formula & space group & system & method & remark & result & observed \\
\hline
Sr$_{2}$Pd$_{3}$Pt & R-3m & - & PET-OMat-S (machine-learned potential) & - & enthalpy of formation -0.70 eV per atom & - \\
titanium dioxide(B) & - & (110) face, 7.2 Å slab & r2SCAN meta-GGA & - & specific surface energy 0.73 J/m2 & TiO2 (rutile, P42/mnm): mean surface energy 2.2 J/m² (surface enthalpy) \\
VMoO5 & P4/n & - & vdW-DF-cx & - & net magnetization 0.13 μB/atom & - \\
thallium metavanadate (TlVO$_{3}$) & Pbcm & (010) face, 21.9 Å slab & AM05 & doubtful: it includes the strain energy of another functional's geometry & specific surface energy 0.19 J/m2 & - \\
CoAgAl2 & P4/mmm & (110) surface, 4.0 Å film & DFT (PBEsol) & - & average nearest-neighbor distance ⟨d$_{NN}$⟩ 2.506 Å; extent of the slab's atomic coordinates along the surface normal 2.131 Å; minimum interatomic distance 2.407 Å & - \\
(11-20) delta-tungsten mononitride surface & P-6m2 & 5.7 Å slab & DFT (PBEsol) & - & average nearest-neighbor distance ⟨d$_{NN}$⟩ 2.093 Å; extent of the slab's atomic coordinates along the surface normal 4.106 Å; minimum interatomic distance 2.073 Å & - \\
ordered K$_{1.5}$Na$_{1.5}$SbO$_{4}$ & P2 & - & DFT (PBEsol) & - & enthalpy of formation -1.64 eV per atom & - \\
W$_{3}$S$_{5}$Se & Cm & - & PBE+D3(BJ) & - & average layer spacing d$_{avg}$ 6.104 Å & - \\
(001) orthorhombic magnesium metasilicate perovskite surface & - & 7.1 Å slab & DFT (PBEsol) & - & calculated energy band gap 3.43 eV & bulk MgSiO3 (enstatite, Pbca): band gap 8.8 eV (300 K, normal-incidence specular reflectance) \\
(10-10) hexagonal cadmium telluride surface & - & 7.9 Å slab & WC & - & ionization potential (IP) 5.32 eV & CdTe (F-43m): ionisation energy 5.78 eV \\
ordered Zn$_{0.5}$Cd$_{0.5}$InAlO$_{4}$ & Imm2 & - & MACE-MPA-0 (machine-learned potential) & - & bulk modulus B 148 GPa & - \\
cobalt disilicide (CoSi$_{2}$) & I4/mmm & Al dopant on a Si site, doped at 1 in 16, biaxially strained by -0.8% in the (001) plane & PET-OMat-S (machine-learned potential) & - & substitution energy 0.14 eV & - \\
CrB-type ThIr & - & Cd dopant on an Ir site, 1 out of 12 & r2SCAN meta-GGA & - & lattice constant a 3.929 Å; b lattice parameter 11.45 Å; c-axis lattice parameter 4.251 Å; average bond length at the dopant site (9 nearest neighbors) 3.132 Å; change in average atomic volume 1.952 % & - \\
SrCaIr$_{3}$O$_{8}$ & R3m & Cl dopant on an O site (site 3 of 4), 1 out of 16 & DFT (PBEsol) & - & substitution energy 1.96 eV & - \\
SrHfRu4Si4 & C2/m & - & DFT (PBEsol) & - & DOS within ~0.2 eV of E$_{F}$ 0.494 states/eV per atom; shear modulus (VRH average) 74.64 GPa; Young's modulus (Voigt–Reuss–Hill average) 194.6 GPa & - \\
TiMoS$_{4}$ & R3m & - & r2SCAN+D3(BJ) & - & lattice constant a 3.245 Å; c-axis lattice parameter 36.13 Å & - \\
galena (lead sulfide) & - & neutral S on the Pb site, 32-atom supercell & HSE06 hybrid DFT & - & calculated E$_{LUMO}$ − E$_{HOMO}$ 0.076 eV; maximum site-projected spin moment 0.481 μB & - \\
ordered In$_{0.5}$Al$_{1.5}$O$_{3}$ & R3 & neutral O monovacancy (4-fold site), relative to the pure elements, supercell of 40 atoms & DFT (PBEsol) & doubtful: it includes the strain energy of another functional's geometry & E$_{form}$ 4.66 eV & - \\
In2Ga4As5Sb & P3m1 & neutral In vacancy (next to 4 As), 36-atom cell, from the pure elements & SevenNet-l3i5+D3(BJ) (machine-learned potential) & - & E$_{form}$ 1.48 eV & - \\
VO2(B) & C2/m & (001) surface, 18.5 Å film & DFT (PBE) & - & average nearest-neighbor distance ⟨d$_{NN}$⟩ 1.810 Å; extent of the slab's atomic coordinates along the surface normal 16.70 Å; minimum interatomic distance 1.671 Å & - \\
Sn3SiO8 & Cmmm & - & DFT (PBE) & doubtful & calculated widest DOS gap near the Fermi level E$_{F}$ 1.108 eV; calculated E$_{LUMO}$ − E$_{HOMO}$ 1.108 eV & - \\
InTe & - & sheet & DFT (PBEsol) & - & electron affinity (EA) 3.93 eV & - \\
CsAuBr3 perovskite & I4/mmm & (100) surface, 7.9 Å film & revTPSS & doubtful: it includes the strain energy of another functional's geometry & specific surface energy 0.08 J/m2 & - \\
(100) monoclinic gallium oxide surface & - & 6.1 Å slab & DFT (PBE) & - & electron affinity (EA) 5.03 eV & electron affinity 4 eV (single crystal, (100) face, photoemission spectroscopy) \\
CsRbScTlCl$_{6}$ & F-43m & - & DFT (PBE) & doubtful: it includes the strain energy of another functional's geometry & E$_{mix}$ (ref. Cs$_{2}$ScTlCl$_{6}$ and Rb$_{2}$ScTlCl$_{6}$, both Fm-3m) 0.030 meV/atom & - \\
Ba4Zr2HfPbO12 & I4/mmm & - & DFT (PBEsol) & doubtful & direction-averaged hole mass m$_{h}$ (harmonic mean) 1.437 mₑ & - \\
tin (Sn) & - & slab cut parallel to the (110) plane, thickness ≈ 10 Å, In substituted for the outermost Sn & DFT (PBE) & doubtful & DOS within ~0.2 eV of E$_{F}$ 0.433 states/eV per atom & - \\
wurtzite tin carbide & P6$_{3}$mc & - & MACE-MPA-0 (machine-learned potential) & - & atomic volume 16.3 Å3/atom & - \\
ordered SnS$_{0.25}$Se$_{0.5}$Te$_{0.25}$ & Pm & two-dimensional crystal, layer count 1 & rev-vdW-DF2 & - & ionization potential (IP) 4.29 eV & - \\
ordered Sn$_{0.5}$Ge$_{0.25}$Si$_{0.25}$O$_{2}$ & C2/m & neutral Ge on the Sn site, relative to the pure elements, supercell of 36 atoms & RPBE & doubtful: it includes the strain energy of another functional's geometry & E$_{form}$ -0.69 eV & - \\
pyrite-type palladium diselenide & - & Cu dopant on a Pd site, 1 out of 8 & DFT (PBEsol) & - & lattice constant a 6.140 Å; average bond length at the dopant site (6 nearest neighbors) 2.549 Å; change in average atomic volume -0.621 % & - \\
AgCu$_{5}$I$_{6}$ & Pm & - & DFT (PBE) & - & enthalpy of formation -0.26 eV per atom & - \\